Simulation summary

compound, space group, system, theory, remark, theoretical VBM–CBM gap [eV], experiment
Zr3Ce5O16, "C222, orthorhombic", -, DFT-r2SCAN, -, 2.16, -
raspite (WPbO4), "P21/c, monoclinic", -, DFT-HSE06, -, 3.91, "optical gap = 3.75 eV (6 K, exciton band from reflectance with Kramers-Kronig analysis)"
Tm2Ni4Ga3, Cmce, -, DFT-r2SCAN, 4f levels left out, 0.00, -
In3NaAs2Se2, "P-4m2, tetragonal", -, DFT-HSE06, -, 1.07, -
Al4Co5Mn, "R-3m, rhombohedral", -, DFT-r2SCAN, -, 0.00, -
Ga2Sr3O6, "P21/c, monoclinic", -, DFT-r2SCAN, -, 3.29, -
zircon-type HfSiO4, -, -, DFT-HSE06, -, 7.31, HfSiO4 (amorphous): band gap = 6.0 eV
Ta8Zn15CaN24, "P1, triclinic", -, r²SCANh, -, 3.49, -
Co6SrO11, "P63/mmc, hexagonal", -, DFT-HSE06, -, 1.88, -
Ga3RuN20O56, "C2, monoclinic", -, DFT-HSE06, -, 2.33, -
ordered Sc0.25In0.75N, "Cm, monoclinic", -, DFT-HSE06, -, 1.73, -
AgKTeS3, "P21/c, monoclinic", -, r²SCAN+rVV10, -, 2.05, AgKTeS3 (β): band gap = 2.4 eV
PtCa2N2, "I4/mmm, tetragonal", -, DFT-HSE06, -, 1.01, -
InCuSeS, "I212121, orthorhombic", -, DFT-HSE06, -, 0.98, "InCuSeS (alloy, I-42d): band gap = 1.2 eV"
cubic AlP, -, -, B3LYP, -, 2.99, band gap = 2.45 eV (300 K)
In16Sc15HoS48, "P1, triclinic", -, HSE06+D3, 4f levels left out, 2.62, -
ZrSr4O6, "R-3c, rhombohedral", -, DD-r²SCANH with spin-orbit coupling, -, 6.39, -
PdBr, "R-3m, rhombohedral", -, DFT-HSE06, -, 0.00, -
Ga3Sr3SbSi2O14, "P321, trigonal", -, DFT-r2SCAN, -, 4.38, -
ordered Rb2Se0.5S0.5, "P4/mmm, tetragonal", -, DFT-HSE06, -, 2.83, -
2H-NiSrO3, -, start: r²SCAN, GW (G0W0 from r²SCAN), -, 2.81, -
Be2ZnS3, "Fdd2, orthorhombic", -, DFT-HSE06, -, 4.09, -
V12PtGe3, Pmmm, -, DFT-r2SCAN, -, 0.00, -
VTiP, "Pnma, orthorhombic", -, DFT-r2SCAN, -, 0.00, -